Calculations on the (010) surface of AgAlSSe [Cc] (4.1 Å film) with hybrid DFT (HSE06) yield a theoretical minimum direct band gap of 3.820 eV.
In the lab, bulk CdGeP2 (I-42d) shows a band gap of 1.8 eV. Calculations on the (110) surface of chalcopyrite CdGeP2 [I-42d] (4.0 Å film) with HSE06@PBE yield a theoretical minimum direct band gap of 1.885 eV.
Calculations on the (100) surface of SnSiO4 [I-4] (13.1 Å film) with HSEsol yield a theoretical minimum direct band gap of 4.209 eV.
When HGaO2 (Pnma) is measured, the band gap is 5.27 eV (film). With HSE06@PBE, we obtain for alpha-HGaO2 a theoretical minimum direct band gap of 5.423 eV.
With PBEsol+D3, we obtain for a free-standing 2D crystal of rhombohedral BiSbSeTe2 [R3m, No. 160] (2-layer) a theoretical minimum direct band gap of 0.441 eV.
Experiment gives BP (F-43m) a smallest direct gap of 4.25 eV (film, photo- and electroreflectance). Calculations on a wurtzite BP(11-20) slab (thickness t = 4.8 Å) with PBE+D4 yield a theoretical minimum direct band gap of 0.788 eV.
With hybrid DFT (HSE06), we obtain for a beta-NaS(11-20) slab (thickness t = 6.7 Å) a theoretical minimum direct band gap of 2.486 eV.
Measurements on bulk Ge2SSe (alloy, Pnma) find a smallest direct gap of 1.38 eV (polarised absorption and photoreflectance). Calculations on a free-standing 2D crystal of monoclinic Ge2SSe [P21/m, No. 11] (2-layer) with rev-vdW-DF2 yield a theoretical minimum direct band gap of 1.286 eV.
Calculations on the (11-20) surface of Mg3STe2 [P3m1] (6.5 Å film) with HSE06@PBE yield a theoretical minimum direct band gap of 3.189 eV.
When bulk HfSe2 (1T, P-3m1) is measured, the smallest direct gap is 2.02 eV (reflectivity). Calculations on a free-standing 2D crystal of 1T-HfSe2 (4-layer) with HSE06@PBE yield a theoretical minimum direct band gap of 2.330 eV.
As measured, As2S3 (phase not stated) has a smallest direct gap of 2.9 eV (single crystal, optical absorption and reflectivity). With PBE+D3(BJ), we obtain for As2S3 [P21/c] a theoretical minimum direct band gap of 1.729 eV.
With GLLB-SC, we obtain for γ-LiAlO2 a theoretical minimum direct band gap of 8.355 eV.
When ZrO2 (tetragonal, P42/nmc) is measured, the smallest direct gap is 5.87 eV (film, nanostructure, 5 nm layers in Al2O3 nanolaminate, Al2O3 absorption subtracted, optical transmission and reflection). With PBE0@PBE, we obtain for a tetragonal ZrO2(100) slab (thickness t = 9.0 Å) a theoretical minimum direct band gap of 5.707 eV.
Calculations on a sheet of WMoTe4 [Pmmn] (2 layers) with DFT (LDA) yield a theoretical minimum direct band gap of 1.005 eV.
Measurements on bulk WS2 (3R, R3m) find a smallest direct gap of 2.06 eV (77 K, A exciton transition energy, exciton binding not added). With DFT-PBEsol, we obtain for a free-standing 2D crystal of 3R-WS2 [R3m, No. 160] (2-layer) a theoretical minimum direct band gap of 1.836 eV.
Calculations on the (11-20) surface of GaAl2PAs2 [P3m1] (4.0 Å film) with DFT-PBE yield a theoretical minimum direct band gap of 2.025 eV.
Measurements on bulk SnSe2 (P-3m1) find a smallest direct gap of 1.62 eV (optical measurement). With DFT (r2SCAN), we obtain for a free-standing 2D crystal of 1T-SnSe2 [P-3m1, No. 164] (2-layer) a theoretical minimum direct band gap of 1.225 eV.
With PBE0@PBE, we obtain for the (010) surface of Ge5SSeTe3 [Cm] (4.1 Å film) a theoretical minimum direct band gap of 2.176 eV.
Measurements on bulk Ga0.5In0.5P (CuPt-ordered, R3m) find a band gap of 1.85 eV (298 K, ordered alloy, smallest gap observed). Calculations on a CuPt-type InGaP2(11-20) slab (thickness t = 8.0 Å) with DFT-PBEsol yield a theoretical minimum direct band gap of 1.576 eV.
Calculations on a wurtzite-derived ZnSiN2(100) slab (thickness t = 7.9 Å) with hybrid DFT (HSE06) yield a theoretical minimum direct band gap of 3.252 eV.
With HSE06@PBE, we obtain for an orthorhombic ZrGeO4(010) slab [Cmmm, No. 65] (thickness t = 6.7 Å) a theoretical minimum direct band gap of 3.690 eV.
With PBE+D3(BJ), we obtain for a free-standing 2D crystal of trigonal In2SeS [P3m1, No. 156] (3-layer) a theoretical minimum direct band gap of 0.983 eV.
When bulk Nb2O5 (orthorhombic, Pbam) is measured, the band gap is 3.5 eV. With DFT-PBEsol, we obtain for an orthorhombic Nb2O5(010) slab [Pmmn, No. 59] (thickness t = 13.0 Å) a theoretical minimum direct band gap of 2.096 eV.
Calculations on an orthorhombic Ca2PbO4(010) slab [Pbam, No. 55] (thickness t = 4.9 Å) with DFT-PBEsol yield a theoretical minimum direct band gap of 1.906 eV.